Simulation summary

an YLa4Mg3(110) slab [P4/mmm] (10.9 Å film) was studied in r2SCAN, where its work function equals 2.95 eV.
Within HSE12s, a CrLiKO4(100) slab [I-4] (11.0 Å film) is found to have an electron affinity of 2.58 eV.
Within HSE06, a (100) film of RuIn3 (about 7 Å thick, with Pb for the outermost In) is found to have a theoretical band gap of 0.00 eV.
A neutral In vacancy defect (VIn) in InZnNO [Pca21] (32-atom cell) was studied in HSE06, where its theoretical widest gap near the Fermi level equals 1.540 eV, its theoretical gap between filled and empty levels equals 1.540 eV, its net spin moment of the cell equals 3 μB and its largest spin moment on one atom equals 0.720 μB.
Within HSE06, the (010) surface of Sc6Se2S3 [C2/m] (11.0 Å film) is found to have a theoretical band gap of 0.00 eV.
Within PBEsol, a LaSrTeSe(11-20) slab [R3m] (6.6 Å film) is found to have a surface energy of 0.80 J/m².
Within LDA, Al at the Ga position (AlGa) in SnGaCo [F-43m] (1 in 8) is found to have a density of states within about 0.4 eV of the Fermi level of 0.707 states/eV per atom.
Mn at the Mg position (MnMg) (site 2 of 4) in GaCuMg6 [Amm2] (1 in 24) was studied in r2SCAN, where its density of states within about 0.4 eV of the Fermi level equals 0.329 states/eV per atom, its spin polarisation near the Fermi level equals -7.03 %, its net spin moment of the cell equals 3.765 μB and its largest spin moment on one atom equals 3.969 μB.
Zn substituting for Ag (next to 6 Ag and 6 Pt) in Pt2Ag3 [R-3m] (1 in 21) was studied in BEEF-vdW (remark: doubtful: it includes the strain energy of another functional's geometry), where its substitution energy equals -0.67 eV.
Within HSE06+D3(BJ), GaI2 [C2/m] is found to have a theoretical widest gap near the Fermi level of 1.980 eV and a theoretical gap between filled and empty levels of 1.980 eV.
a Bi2In3Ba2(100) slab [C2/m] (5.8 Å film) was studied in HSE06 (remark: doubtful: it includes the strain energy of another functional's geometry), where its surface energy equals 0.34 J/m².
MgTaRuIr [F-43m] was studied in PET-OMAD-S (machine-learned potential), where its energy of formation equals -0.50 eV per atom.
Within PBEsol, an ordered In0.5Al0.5P0.5Sb0.5(11-20) slab [P3m1] (6.3 Å film) is found to have an ionization potential of 5.08 eV.
Within r2SCAN, a neutral Zn vacancy defect (VZn) (next to 3 Al and 9 Zn) in Al3Zn4 [P63/m] (28-atom cell, Al-rich) (remark: doubtful) is found to have a defect formation energy of 0.15 eV.
Within mBEEF, a neutral Si vacancy defect (VSi) (site 6 of 8) in ordered Si0.5Ge0.1875Sn0.3125 [P1] (32-atom cell, from the pure elements) (remark: doubtful: it includes the strain energy of another functional's geometry) is found to have a defect formation energy of 1.93 eV.
Within HSE06, Mg2Zn2Se3Te [Cm] is found to have a volume of 26.3 Å³ per atom.
Within HSE06, a thin film exposing the (100) face of IrLa3 (about 11 Å thick) is found to have a work function of 2.90 eV.
Within r2SCAN+rVV10, a neutral Cs vacancy defect (VCs) (site 1 of 3) in ordered Cs1.5K0.5S [P-4m2] (24-atom cell) is found to have a net spin moment of the cell of 1 μB and a largest spin moment on one atom of 0.142 μB.
Within r2SCAN+rVV10, a Ta2SrO6(010) slab [C2/m] (7.7 Å film) is found to have an electron affinity of 2.41 eV.
a ScLaSe2(11-20) slab [R-3m] (11.9 Å film) was studied in r2SCAN+D3(BJ)+SOC, where its work function equals 2.55 eV.
Within AM05, a thin film exposing the (110) face of Al5Cu4Rh (about 9 Å thick ({310} on the underlying cubic axes), with Co for the outermost Cu) is found to have a density of states within about 0.2 eV of the Fermi level of 0.484 states/eV per atom.
Ni2Ge3O8 [C2/m] was studied in PBEsol, where its theoretical band gap equals 0.66 eV.
Within r2SCAN, Zr at the Nb position (ZrNb) in Nb2SnO6 [C2/c] (25% Zr) is found to have a theoretical widest gap near the Fermi level of 1.140 eV and a theoretical gap between filled and empty levels of 0.283 eV. Experimentally, undoped Nb2SnO6 (C2/c) has a band gap of 2.3 eV.
an AlCoIrMn(110) slab [F-43m] (10.3 Å film) was studied in LDA, where its density of states within about 0.2 eV of the Fermi level equals 0.974 states/eV per atom, its spin polarisation near the Fermi level equals 34.91 % and its largest spin moment on one atom equals 3.058 μB.